Calculated properties

Crystal & Space group & System & Functional & Remark & Atomic volume [Å³ per atom] & measured \\
\hline
ilmenite-type lithium niobate & - & - & DFT-PBE & - & 11.5 & volume 11.26 Å³/atom (diffraction) \\
BaO$_{6}$PbZr$_{2}$ & Amm2 & -2.4% biaxial strain parallel to (001) & PET-OMat-S (machine-learned potential) & - & 14.9 & - \\
Sn (tin) & Ia-3 & +2% uniaxial strain parallel to [001] & DFT-PBEsol & - & 31.6 & unstrained Sn (I41/amd): volume 27.05 Å³/atom (diffraction) \\
hcp cadmium & - & - & SevenNet-l3i5 (machine-learned potential) & - & 23.0 & volume 21.59 Å³/atom (diffraction) \\
Mg$_{5}$S$_{7}$Zn$_{2}$ & Immm & - & DFT-r2SCAN & - & 17.2 & - \\
Al$_{2}$GaO$_{6}$Sc & R3 & +1.5% uniaxial strain parallel to [0001] & MACE-MPA-0 (machine-learned potential) & - & 9.8 & - \\
bcc sodium & - & - & DFT-PBE & doubtful & 37.4 & volume 37.98 Å³/atom (78 K, diffraction) \\
HfTiCSi & Pmn21 & +2.4% biaxial strain in the (001) plane & DFT-PBEsol & - & 14.1 & - \\